First-principles data

- FeSi-type RuGe: OFR2 cell volume per atom 14.2 Å³ per atom
- hexagonal perovskite Ba5Nb4O15: revPBE+D3 cell volume per atom 14.4 Å³ per atom [expt.: volume 14.28 Å³/atom (298 K, diffraction)]
- RbInS2 in C2/c: DFT-PBE cell volume per atom 31.2 Å³ per atom [expt.: volume 29.33 Å³/atom (diffraction)]
- alpha-manganese sulfide: DFT-PBEsol cell volume per atom 15.7 Å³ per atom [expt.: volume 17.82 Å³/atom (diffraction)]
- YbCl2 (ytterbium(II) chloride) in Pbca: DFT-PBEsol cell volume per atom 23.9 Å³ per atom [expt.: volume 25.61 Å³/atom (diffraction)]
- D022 vanadium trialuminide: PET-OMat (a learned potential that was trained on PBE), at its own relaxed structure and not DFT's cell volume per atom 14.7 Å³ per atom
- Cs2AgInCl6 double perovskite in Fm-3m: optB88-vdW cell volume per atom 29.0 Å³ per atom [expt.: volume 28.68 Å³/atom (213 K, diffraction)]
- OsGe2 (osmium digermanide) in C2/m: SCAN cell volume per atom 15.4 Å³ per atom
- ZrAu2 in I4/mmm: DFT-PBEsol cell volume per atom 18.3 Å³ per atom
- gamma′-trinickel aluminide: MACE-MPA-0 (a learned potential that was trained on PBE), at its own relaxed structure and not DFT's cell volume per atom 11.3 Å³ per atom
- TaMn2 in P63/mmc: HSEsol cell volume per atom 15.3 Å³ per atom [expt.: volume 13.26 Å³/atom (diffraction)]
- C15 ZrMo2 in Fd-3m: MS2 cell volume per atom 18.1 Å³ per atom [expt.: volume 18.36 Å³/atom (diffraction)]
- LiAlSi2O6 in C2/c: vdW-DF3-opt2 cell volume per atom 9.8 Å³ per atom [expt.: volume 9.71 Å³/atom (293 K, diffraction)]
- trirutile nickel tantalate: vdW-DF3-opt2 cell volume per atom 11.3 Å³ per atom [expt.: volume 11.33 Å³/atom (diffraction)]
- alpha-sodium molybdate: optB86b-vdW cell volume per atom 13.5 Å³ per atom [expt.: volume 13.50 Å³/atom (298 K, diffraction)]
- Ti2AlN in P63/mmc: rVV10 cell volume per atom 13.3 Å³ per atom
- TaCl5 (tantalum pentachloride) in C2/m: revTPSS (remark: it relaxed far from the starting structure) cell volume per atom 43.1 Å³ per atom [expt.: volume 26.38 Å³/atom (193 K, diffraction)]
- Li2EuGeS4 in I-42m: DFT-PBE cell volume per atom 20.8 Å³ per atom
- Hg2SO4 (mercurous sulfate) in P2/c: r2SCANh cell volume per atom 16.8 Å³ per atom [expt.: volume 16.59 Å³/atom (295 K, diffraction)]
- ceria (CeO2): DFT-PBEsol cell volume per atom 13.1 Å³ per atom [expt.: volume 13.18 Å³/atom (298 K, diffraction)]
- C15 LaPt2 in Fd-3m: revPBE cell volume per atom 20.6 Å³ per atom [expt.: volume 19.43 Å³/atom (diffraction)]
- alpha-quartz-type gallium arsenate: r2SCANh cell volume per atom 13.7 Å³ per atom [expt.: volume 13.63 Å³/atom (293 K, diffraction)]
- hexagonal tungsten carbide: hybrid DFT (HSE06) cell volume per atom 10.3 Å³ per atom [expt.: volume 10.38 Å³/atom (diffraction)]
- antifluorite lithium telluride: rVV10 cell volume per atom 23.3 Å³ per atom [expt.: volume 22.93 Å³/atom (diffraction)]